Formula; Symmetry; Case; Theory; Remark; Result; measured
orthorhombic Ba3O9SnTi2; Cmmm, #65; -; PBE+U; -; reciprocal of the direction-averaged inverse hole effective mass 1.129 m0; -
C15 HfV2; Fd-3m; +2% biaxial strain in the (001) plane; DFT-PBEsol; -; average volume per atom 15.8 Å^3/atom; unstrained HfV2 (Fd-3m): volume = 16.54 Å³/atom (diffraction)
rhombohedral Bi2FeO6Sc; R3, #146; -; PBEsol+U; -; average volume per atom 13.0 Å^3/atom; -
tetragonal Mo6TaTi; P4/mmm, #123; at a pressure of 6 GPa; DFT-PBE; -; "unit cell dimension a 4.456 Å; unit-cell edge length c 6.304 Å; crystallographic density D_x 10.67 g/cc; average nearest-neighbor distance 2.726 Å; minimum first-shell distance around Ta 2.737 Å; longest Ta–neighbour distance in the first coordination sphere 2.737 Å"; -
hexagonal MoP4TaW2; P-6m2, #187; -; DFT-PBE; -; DOS within ~0.4 eV of E_F 0.404 states/eV per atom; -
Hg; P6/mmm; -0.8% uniaxial strain along [0001]; DFT (LDA); -; Fermi velocity averaged over the Fermi surface 10.37 10⁵ m/s; -
hexagonal manganese monotelluride; P6_3/mmc, #194; at a pressure of 4 GPa; DFT-PBEsol; -; "Fermi velocity averaged over the Fermi surface 2.666 10⁵ m/s; highest spin moment of any atom 3.078 μ_B"; MnTe (P63/mmc): ordered moment = 4.62 μB (for Mn, at 2 K, by neutron diffraction, on a single crystal)
delafossite CoO2Pt; -; +1.5% biaxial strain parallel to (11-20), zero out-of-plane strain; DFT-PBEsol; -; "DOS within ~0.2 eV of E_F 0.199 states/eV per atom; Fermi velocity averaged over the Fermi surface 5.621 10⁵ m/s; E(ε) − E(0) 8.642 meV atom⁻¹; average in-plane stress (tensile positive) 9.737 GPa"; -
ScTaO4; I41md; -; DFT-PBEsol; -; ΔE_f -3.26 eV/atom; -
MnFe2Pt4Ni5; Pmm2; +1% biaxial strain in the (100) plane; SevenNet-l3i5 (machine-learned potential); -; "E(ε) − E(0) 1.312 meV atom⁻¹; average in-plane stress (tensile positive) 1.600 GPa"; -
2H-GeSi; -; -; DFT-HSE06; -; calculated smallest direct gap 1.041 eV; -
LaSi2; P6/mmm; -; DFT-PBE; without LO-TO splitting; highest Γ-point phonon frequency 370 1/cm; -
hexagonal Li8O6Ti; P6_3cm, #185; -; DFT-PBEsol; -; "crystallographic density D_x 2.330 g/cc; average nearest-neighbor distance 1.900 Å; unit cell dimension a 5.524 Å; unit-cell edge length c 10.75 Å; average distance from the Ti site to its 4 nearest neighbors 1.816 Å"; -
Cs2Rb6VO6; P63cm; -; DFT-r2SCAN; -; total magnetic moment per atom 0.02 Bohr magnetons per atom; -
orthorhombic ORbSeTi; Pmm2, #25; -; MACE-MPA-0 (machine-learned potential); -; average volume per atom 26.5 Å^3/atom; -
orthorhombic MgO5SiSn; Amm2, #38; uniaxial strain ε = +1.6% along [001]; DFT-r2SCAN; -; "E(ε) − E(0) 1.870 meV atom⁻¹; uniaxial normal stress (compression negative) 3.351 GPa"; -
Ti4MoCN4; R3m; -; SCAN; -; DOS within ~0.2 eV of E_F 0.405 states/eV per atom; -
ScCu2AlO4; P-3m1; -; DFT-PBEsol; without LO-TO splitting; highest Γ-point phonon frequency 760 1/cm; -
InAlAsSb; Pmm2; +1.2% biaxial strain in the (001) plane; DFT-PBE; -; "E(ε) − E(0) 1.724 meV atom⁻¹; average in-plane stress (tensile positive) 0.869 GPa"; -
Y4Sb2Se3; P-43m; -; DFT-PBE; doubtful: the gap is so narrow that the bands may be crossed or inverted; calculated smallest direct gap 0.049 eV; -
trigonal Ga2Li2Se3Te; P3m1, #156; -; PBE+D3(BJ); -; DOS within ~0.2 eV of E_F 0.358 states/eV per atom; -
trigonal BInNSb; P3m1, #156; -; rev-vdW-DF2; -; ΔE_f 0.55 eV/atom; -
orthorhombic BiKNaNbO6; Pmmm, #47; -; DFT-PBEsol; without LO-TO splitting; highest Γ-point phonon frequency 746 1/cm; -
hexagonal HfZr; P-6m2, #187; ε_biax = +1% in the (0001) plane; DFT (LDA); -; calculated VBM–CBM gap 0.00 eV; -